Relaxed structures from a DFT study of interstitial Ta in Bi2Te3 (R-3m)

They can include metastable forms and reference structures, such as a clean host or a free molecule. Learned potentials proposed many of the starting structures, and made any amorphous part.

A periodic cell (Bi20TaTe30, charge -3, net moment 2 μB), relaxed in DD-RSH-CAM:
51
Lattice="-10.9873 3.8061 0 -2.1975 6.3435 -10.4599 -2.1975 -8.8809 -10.4599" pbc="T T T"
Bi -13.216 -0.082 -18.86
Bi -8.771 0.13 -18.926
Te -13.25 2.535 -17.274
Te -10.97 -1.266 -17.152
Te -6.611 -1.234 -17.214
Te -4.48 -2.465 -14.454
Te -11.054 1.411 -14.455
Te -13.191 -2.563 -14.409
Te -8.834 -2.508 -14.437
Te -6.679 1.389 -14.386
Te -13.115 5.105 -14.312
Te -8.807 5.129 -14.231
Bi -13.23 0.048 -12.767
Bi -8.87 -0.006 -12.709
Bi -4.448 0.033 -12.694
Bi -11.013 -3.756 -12.571
Bi -6.673 -3.699 -12.601
Bi -10.935 3.761 -12.519
Bi -13.066 7.473 -12.518
Bi -6.682 3.715 -12.391
Te -2.299 -1.356 -10.784
Te -11.069 -1.269 -10.691
Te -6.747 -1.174 -10.744
Te -4.411 -4.927 -10.558
Te -4.433 2.559 -10.604
Te -13.178 -5.056 -10.49
Te -8.823 -5.044 -10.515
Te -8.847 2.453 -10.47
Te -11.004 6.226 -10.354
Te -6.555 6.312 -10.413
Bi -2.212 -6.399 -8.634
Bi -8.812 -2.454 -8.508
Bi -4.27 -1.961 -8.459
Bi -11.308 1.284 -8.462
Bi -6.037 0.734 -8.321
Bi -2.442 0.913 -8.339
Bi -8.705 4.993 -8.334
Bi -4.406 4.995 -8.313
Te -8.79 0.018 -6.868
Te -6.591 -3.677 -6.836
Te -6.551 3.708 -6.659
Te -2.209 3.702 -6.656
Te -2.185 -4.03 -6.41
Ta -2.039 -1.304 -6.39
Te -10.697 3.8 -6.15
Te -4.266 0.218 -5.832
Te -8.67 2.465 -3.78
Te -4.413 2.605 -3.708
Te -2.156 -1.274 -3.614
Bi -2.174 1.483 -1.959
Bi -6.61 1.219 -1.932

A periodic cell (Bi20TaTe30, charge -3), relaxed in DD-RSH-CAM:
51
Lattice="-10.9873 3.8061 0 -2.1975 6.3435 -10.4599 -2.1975 -8.8809 -10.4599" pbc="T T T"
Bi -13.217 -0.074 -18.87
Bi -8.781 0.129 -18.919
Te -13.261 2.549 -17.281
Te -6.604 -1.221 -17.199
Te -10.98 -1.26 -17.144
Te -4.483 -2.469 -14.472
Te -11.056 1.417 -14.47
Te -13.21 -2.562 -14.406
Te -8.836 -2.512 -14.445
Te -6.666 1.388 -14.389
Te -13.097 5.102 -14.307
Te -8.825 5.11 -14.24
Bi -13.228 0.05 -12.78
Bi -8.865 -0.009 -12.717
Bi -4.451 0.022 -12.698
Bi -11.019 -3.751 -12.561
Bi -6.673 -3.696 -12.61
Bi -10.928 3.757 -12.517
Bi -13.084 7.466 -12.521
Bi -6.688 3.714 -12.383
Te -2.303 -1.376 -10.777
Te -6.763 -1.186 -10.769
Te -11.066 -1.264 -10.697
Te -4.423 -4.902 -10.56
Te -4.471 2.541 -10.608
Te -8.819 -5.05 -10.52
Te -8.814 2.456 -10.458
Te -6.537 6.309 -10.397
Te -11.013 6.22 -10.349
Bi -2.239 -6.38 -8.63
Bi -8.808 -2.465 -8.505
Bi -11.283 1.317 -8.458
Bi -4.235 -1.981 -8.444
Bi -6.093 0.747 -8.386
Bi -2.463 0.878 -8.312
Bi -8.71 5.004 -8.312
Bi -4.391 4.997 -8.308
Te -6.589 -3.683 -6.819
Te -8.761 -0.001 -6.848
Te -6.535 3.689 -6.677
Te -2.176 3.685 -6.662
Te -2.066 -4.016 -6.419
Ta -2.052 -1.25 -6.428
Te -10.662 3.76 -6.126
Te -4.346 0.249 -5.854
Te -8.669 2.449 -3.743
Te -4.41 2.61 -3.697
Te -2.177 -1.249 -3.627
Bi -6.606 1.21 -1.936
Bi -2.198 1.503 -1.917
Te -10.975 3.82 -0.035

A periodic cell (Bi20TaTe30, charge +2, net moment 1 μB), relaxed in DD-RSH-CAM:
51
Lattice="-10.9873 3.8061 0 -2.1975 6.3435 -10.4599 -2.1975 -8.8809 -10.4599" pbc="T T T"
Bi -13.176 0.004 -18.886
Bi -8.779 -0.046 -18.879
Te -13.228 2.509 -17.174
Te -11.011 -1.265 -17.107
Te -6.62 -1.31 -17.125
Te -8.842 2.52 -17.042
Te -13.18 -2.496 -14.324
Te -8.775 -2.439 -14.289
Te -4.382 -2.436 -14.287
Te -10.978 1.314 -14.265
Te -13.129 5.08 -14.279
Te -6.574 1.477 -14.236
Te -8.606 5.064 -14.238
Bi -6.594 -3.729 -12.56
Bi -13.224 0.009 -12.61
Bi -13.144 7.542 -12.578
Bi -11.007 -3.756 -12.544
Bi -8.843 0.017 -12.515
Bi -4.333 0.038 -12.479
Bi -10.98 3.779 -12.513
Bi -6.532 3.866 -12.331
Te -4.418 -5.198 -10.597
Te -2.226 -8.858 -10.48
Te -8.782 -5.072 -10.517
Te -10.979 -1.256 -10.47
Te -13.161 2.562 -10.518
Te -11.022 6.374 -10.503
Te -6.559 -1.229 -10.408
Te -4.355 2.531 -10.413
Te -8.786 2.552 -10.405
Te -6.6 6.413 -10.397
Bi -2.253 -6.476 -8.504
Bi -4.314 -2.69 -8.487
Bi -8.837 -2.438 -8.409
Bi -6.598 1.248 -8.433
Bi -2.145 1.304 -8.372
Bi -4.408 5.048 -8.358
Bi -10.971 1.334 -8.347
Bi -8.77 5.092 -8.325
Te -2.181 -3.908 -6.579
Te -8.81 -0.016 -6.638
Te -11.011 3.773 -6.603
Te -6.628 3.778 -6.642
Te -2.192 3.79 -6.644
Te -4.435 0.226 -6.419
Ta -4.399 -2.416 -5.605
Te -2.268 -1.332 -3.935
Te -8.769 2.598 -3.815
Te -4.379 2.692 -3.83
Bi -6.553 1.428 -2.054
Bi -2.24 1.352 -2.08
